First-principles data

- Zn2MoO4 [C2/c]: HSE06 cell volume per atom 13.5 Å^3/atom
- GeSi7C2 [R3m], -1% biaxial strain in the (11-20) plane: SevenNet-0 (machine-learned potential) cell volume per atom 16.1 Å^3/atom
- Ta7TiAu4 [I4mm]: HSE06 cell volume per atom 17.6 Å^3/atom
- MgTiFe4 [F-43m], +1% uniaxial strain along [111]: SevenNet-0 (machine-learned potential) cell volume per atom 13.0 Å^3/atom
- orthorhombic C$_{3}$Si$_{5}$ [#25]: GFN1-xTB (tight binding) cell volume per atom 14.1 Å^3/atom
- MgInSnPb [P4mm]: SevenNet-l3i5 (machine-learned potential) (remark: doubtful: it relaxed to a cell whose proportions differ from the given one's by over 8%) cell volume per atom 27.2 Å^3/atom
- tetragonal CoNi$_{2}$Ga [#123]: PBEsol cell volume per atom 11.0 Å^3/atom
- hexagonal ZIS [#186]: vdW-DF cell volume per atom 25.0 Å^3/atom [measured: volume 22.63 Å³/atom (diffraction)]
- monoclinic PtS$_{2}$F$_{2}$ [#12]: rev-vdW-DF2 cell volume per atom 19.1 Å^3/atom
- orthorhombic ordered Mg$_{0.25}$Cd$_{0.75}$S$_{0.75}$Se$_{0.25}$ [#47], (100) plane strained biaxially by +1.5%: PBEsol cell volume per atom 20.3 Å^3/atom
- orthorhombic MnZr$_{3}$O [#63]: PBEsol cell volume per atom 15.7 Å^3/atom
- cubic MnNi$_{7}$ [#225], P = 8 GPa: MEAM (force field) cell volume per atom 10.7 Å^3/atom